Relaxed structures from a DFT study of Li on Y's site in Y2O3 (Ia-3)

They can include metastable forms and reference structures, such as a clean host or a free molecule. Learned potentials proposed many of the starting structures, and made any amorphous part.

A periodic cell (LiO48Y31, charge -2), relaxed in r2SCAN with forces of up to 0.10 eV/Å left:
80
Lattice="0 0 -10.6087 0 10.6087 0 10.6087 0 0" pbc="T T T"
Y 7.97 7.627 -10.593
Y 2.602 8.334 -10.602
O 3.814 1.383 -9.56
O 6.791 3.92 -9.572
O 1.489 6.668 -9.575
O 9.016 9.154 -9.47
O 9.485 1.578 -9.169
O 1.05 3.816 -9.224
O 6.343 6.786 -9.227
O 4.292 9.121 -9.227
O 6.663 1.032 -9.12
O 3.933 4.268 -9.107
O 9.227 6.309 -9.123
O 1.433 9.496 -9.046
Y 5.307 2.644 -8.312
Y 10.595 8.007 -8.337
Y 8.335 0.01 -8.009
Y 2.298 5.309 -7.964
Y 7.613 5.29 -7.97
Y 2.978 10.597 -7.976
Y 10.592 2.636 -7.628
Y 5.318 7.969 -7.614
O 1.381 1.05 -6.796
O 9.226 4.264 -6.788
O 3.931 6.35 -6.802
O 6.685 9.572 -6.794
O 4.267 1.502 -6.676
O 6.348 3.806 -6.679
O 1.037 6.795 -6.688
O 9.578 9.12 -6.663
O 9.125 1.386 -6.309
O 1.501 3.937 -6.34
O 6.802 6.678 -6.35
O 3.816 9.229 -6.349
Y 5.303 0.001 -5.307
Y 10.606 0.002 -5.305
Y 2.644 2.299 -5.304
Y 7.967 2.996 -5.292
Y 5.303 5.304 -5.308
Y 10.607 5.308 -5.304
Y 2.638 7.615 -5.319
Y 7.963 8.314 -5.31
O 6.786 1.381 -4.265
O 3.806 3.931 -4.262
O 9.103 6.677 -4.268
O 1.484 9.227 -4.294
O 1.034 1.494 -3.944
O 9.57 3.82 -3.922
O 4.257 6.801 -3.933
O 6.337 9.106 -3.937
O 3.92 1.04 -3.815
O 6.676 4.261 -3.808
O 1.379 6.351 -3.816
O 9.222 9.56 -3.815
Y 5.291 2.641 -2.997
Y 0.01 7.981 -2.977
Y 7.624 0.016 -2.637
Y 2.993 5.315 -2.641
Y 8.309 5.301 -2.644
Y 2.272 10.604 -2.605
Y 0.006 2.606 -2.276
Y 5.299 7.964 -2.3
O 9.157 1.14 -1.595
O 1.384 4.296 -1.483
O 6.67 6.339 -1.505
O 3.94 9.574 -1.492
O 6.305 1.483 -1.384
O 4.259 3.818 -1.382
O 9.556 6.795 -1.383
O 1.111 9.054 -1.429
O 1.566 1.434 -1.114
O 6.792 9.224 -1.051
O 9.117 3.947 -1.032
O 3.812 6.686 -1.041
Y 5.305 -0.001 0
Y 8.009 2.271 -0.011
Y 2.632 2.981 -0.012
Y 5.303 5.303 -0.001
Y 10.607 5.304 0
Li 0.117 10.595 -0.015

A periodic cell (LiO48Y31, charge -1, atomic moments summing to 0.9 μB), relaxed in r2SCAN with forces of up to 0.11 eV/Å left:
80
Lattice="0 0 -10.6087 0 10.6087 0 10.6087 0 0" pbc="T T T"
Y 5.294 0.007 -10.607
Y 10.605 5.316 -10.607
O 3.813 1.389 -9.561
O 6.797 3.922 -9.576
O 1.489 6.673 -9.574
O 9.023 9.174 -9.462
O 9.502 1.503 -9.176
O 1.03 3.816 -9.226
O 6.336 6.794 -9.238
O 4.277 9.125 -9.231
O 6.666 1.033 -9.109
O 3.922 4.266 -9.107
O 9.217 6.392 -9.116
O 1.423 9.514 -9.052
Y 5.304 2.653 -8.308
Y 0.044 8.01 -8.307
Y 2.979 0.003 -7.969
Y 2.298 5.307 -7.964
Y 7.605 5.305 -7.966
Y 8.303 0.04 -7.936
Y 0.001 2.636 -7.625
Y 5.301 7.971 -7.614
O 1.381 1.05 -6.791
O 9.228 4.27 -6.807
O 3.922 6.35 -6.803
O 6.679 9.574 -6.787
O 4.265 1.506 -6.676
O 6.346 3.818 -6.684
O 1.038 6.801 -6.688
O 9.563 9.121 -6.676
O 6.793 6.684 -6.353
O 9.124 1.396 -6.312
O 1.491 3.928 -6.347
O 3.812 9.232 -6.345
Y 0.001 0.005 -5.296
Y 5.294 0.002 -5.295
Y 2.646 2.303 -5.296
Y 7.959 3.006 -5.295
Y 5.296 5.311 -5.305
Y 10.603 5.307 -5.303
Y 2.643 7.619 -5.308
Y 7.952 8.304 -5.301
O 6.79 1.386 -4.267
O 3.803 3.934 -4.262
O 9.104 6.677 -4.267
O 1.482 9.23 -4.288
O 1.029 1.497 -3.938
O 9.568 3.817 -3.92
O 4.256 6.805 -3.927
O 6.34 9.112 -3.925
O 3.917 1.045 -3.81
O 6.673 4.268 -3.809
O 1.375 6.349 -3.817
O 9.223 9.563 -3.82
Y 5.292 2.646 -2.994
Y 0.005 7.98 -2.975
Y 8.306 5.295 -2.652
Y 2.274 0 -2.613
Y 7.633 0.014 -2.638
Y 2.987 5.317 -2.642
Y -0.001 2.611 -2.271
Y 5.287 7.967 -2.305
O 9.195 1.093 -1.544
O 1.369 4.297 -1.48
O 6.668 6.34 -1.505
O 3.938 9.582 -1.494
O 6.326 1.488 -1.382
O 4.25 3.813 -1.382
O 9.546 6.797 -1.383
O 1.083 9.079 -1.419
O 1.542 1.419 -1.1
O 9.111 3.941 -1.022
O 3.806 6.692 -1.037
O 6.8 9.229 -1.04
Li 0.174 0.075 -0.222
Y 7.996 2.264 -0.01
Y 2.623 2.976 -0.009
Y 5.287 5.297 -0.001
Y 7.929 7.599 -0.034
Y 2.601 8.344 -0.004
